{"formula": "orthorhombic NiFe", "sg": "#59", "experiment": "Fe0.5Ni0.5 (alloy, Fm-3m): saturation moment per atom = 1.69 μB (experimental value quoted from Swartzendruber et al.)", "xc": "r²SCAN", "net magnetic moment μ [μ_B/atom]": 1.7}
{"formula": "rhombohedral NiPd", "sg": "#166", "xc": "PBEsol", "net magnetic moment μ [μ_B/atom]": 0.5}